Computed values

With optB88-vdW, we obtain for Sc₄ZnCdO₈ in F4̄3m, no. 216 a conduction-band effective mass of 0.39 m₀. Calculations on trigonal tellurium with PBE+D3 yield a frequency of the lowest Γ-point optical mode (negative values denote imaginary frequencies) of 80.21 cm^-1. With PBE, we obtain for Hf₂SrBaO₆ in P4/mmm, no. 123 (-2% biaxial strain in the (001) plane) an εzz (z normal to the (001) plane) of 0.976 %. Calculations on AlCrTaC in P3̄m1, no. 164 (at 15 GPa) with r2SCAN yield a unit-cell parameter a of 2.918 Å, a lattice parameter c of 12.91 Å, a calculated density of 9.491 g/cm³, a mean NN distance of 2.175 Å, a minimum first-shell distance around Ta of 2.127 Å and a first-shell Ta bond distance (max.) of 2.127 Å. Calculations on Zr2Ir in I4/mcm (+0.5% biaxial strain in the (001) plane) with LDA yield a N(E) within ~0.2 eV of EF of 1.127 states/eV per atom, a total energy per atom referenced to zero strain of 0.953 meV/atom and a mean in-plane stress σ∥ (positive = tensile) of 1.530 GPa. Calculations on Al₂CdTe₄ in I4̄, no. 82 (at 4 GPa) with PBEsol yield a conduction-band effective mass of 0.27 m₀. With optB88-vdW, we obtain for Pt₂Ti₂GeSi in R3m, no. 160 (+2% biaxial strain in the (11-20) plane, other dimensions held) a hole effective mass mh* harmonically averaged over directions of 0.695 m₀. With r2SCAN, we obtain for NiSi in Pmmn (-1.5% uniaxial strain along [100]) a frequency of the lowest Γ-point optical mode (negative values denote imaginary frequencies) of 180.7 cm^-1. Calculations on Ga₂Al₂P₃As in Pm, no. 6 (at 1.5 GPa) with PBEsol yield a hole effective mass mh* harmonically averaged over directions of 0.305 m₀. With LDA, we obtain for Cs₂Ge₂Cl₃Br₃ in Cm, no. 8 a calculated direct gap Eg,dir of 0.285 eV. Calculations on WNbGe₂Si₂ in Amm2, no. 38 with r2SCAN yield a calculated bandgap of 0.00 eV. With SevenNet-0 (machine-learned potential), we obtain for Al2Cu in I4/mcm (at 9 GPa) a V/N of 13.6 Å3/atom. In experiments on Al2Cu (I4/mcm) at ambient pressure, the volume is 14.96 Å³/atom (diffraction). With PBEsol, we obtain for ilmenite-type magnesium metastannate in R3̄, no. 148 a calculated density of 5.590 g/cm³, a mean NN distance of 2.044 Å, a unit-cell parameter a of 5.279 Å, a lattice parameter c of 14.11 Å and a mean bond length between the Sn site and its 6 nearest neighbours of 2.088 Å. In experiments on MgSnO3 (R-3), a = 5.25, c = 14.09 Å (ilmenite, X-ray diffraction). Calculations on Al₄P₂AsSb in Pmm2, no. 25 (-2% biaxial strain in the (010) plane) with PBEsol yield a first-shell Al bond distance (max.) of 2.607 Å and an εzz (z normal to the (010) plane) of 1.416 %. With PBEsol, we obtain for ZnCd₂MgTe₄ in P3m1, no. 156 a hole effective mass mh* harmonically averaged over directions of 0.228 m₀, a modulus of rigidity (Hill average) of 14.26 GPa, a VRH Young's modulus of 38.36 GPa, a second-order elastic constant C11 of 60.63 GPa and a second-order elastic constant C12 of 33.05 GPa. Calculations on ZrGe₃Si₂N₈ in Pm, no. 6 with PBEsol yield an enthalpy of formation of -0.65 eV/atom.